hexagonal titanium aluminum carbide 312 (P63/mmc, #194) by r2SCAN+D3 => formation energy per atom -0.89 eV per atom
orthorhombic RbY(TeO3)2 (Pnma, #62) by r²SCAN => formation energy per atom -2.05 eV per atom
monoclinic Ba2V4Te3O18 (C2/c, #15) by BEEF-vdW (remark: it relaxed far from the starting structure) => formation energy per atom -2.13 eV per atom
half-Heusler ZrCoSb (F-43m) by HSEsol => formation energy per atom -0.75 eV per atom
brucite magnesium dihydroxide (P-3m1, #164) by BEEF-vdW => formation energy per atom -1.73 eV per atom; vs experiment: formation enthalpy -924.54 kJ/mol (298.15 K)
fluorite-type SrCl2 (Fm-3m) by vdW-DF3-opt2 => formation energy per atom -2.74 eV per atom; vs experiment: formation enthalpy -828.9 kJ/mol (cubic, 298 K)
rutile germania by SCAN => formation energy per atom -1.80 eV per atom; vs experiment: formation enthalpy -580.1 kJ/mol (298.15 K)
Ta3N5 (Cmcm) by r2SCAN-L => formation energy per atom -1.20 eV per atom; vs experiment: formation enthalpy -849.8 kJ/mol (powder, high-temperature oxide melt drop solution calorimetry)
C15 HfV2 (Fd-3m) by HSEsol => formation energy per atom -0.06 eV per atom
orthorhombic Ba2YInTe5 (Cmc21, #36) by PBE+D3 => formation energy per atom -1.32 eV per atom
beta-selenium tetrachloride by PBE0 (remark: it relaxed far from the starting structure) => formation energy per atom -0.33 eV per atom; vs experiment: formation enthalpy -183.3 kJ/mol (298 K)
monoclinic Re4Si7 (Cm, #8) by BLYP => formation energy per atom -0.14 eV per atom
tetragonal zircon BiVO4 (I41/amd) by LAK => formation energy per atom -2.16 eV per atom
orthorhombic Ruddlesden–Popper La4310 (Cmce, #64) by revPBE+D3 => formation energy per atom -2.34 eV per atom
spinel iron orthogermanate by LAK => formation energy per atom -1.62 eV per atom
tetragonal RbPb2Br5 (I4/mcm, #140) by HSE06 => formation energy per atom -1.24 eV per atom
tetragonal InPS4 (I-4, #82) by PBEsol => formation energy per atom -0.38 eV per atom
tetragonal palladium(II) selenide (P42/mbc, #135) by vdW-DF-cx => formation energy per atom -0.29 eV per atom
orthorhombic bismuth oxide iodate (Pca21, #29) by MS2 => formation energy per atom -0.79 eV per atom
Heusler Ni2HfSn by revPBE => formation energy per atom -0.45 eV per atom
B19 TiPd by BLYP => formation energy per atom -0.55 eV per atom
Heusler Ru2VSi by optB86b-vdW => formation energy per atom -0.54 eV per atom
villiaumite (sodium fluoride) by rVV10 => formation energy per atom -2.87 eV per atom; vs experiment: formation enthalpy -575.6 kJ/mol, or -2.983 eV/atom (298 K)
CsSbSe2 (P21/c) by PBEsol => formation energy per atom -0.70 eV per atom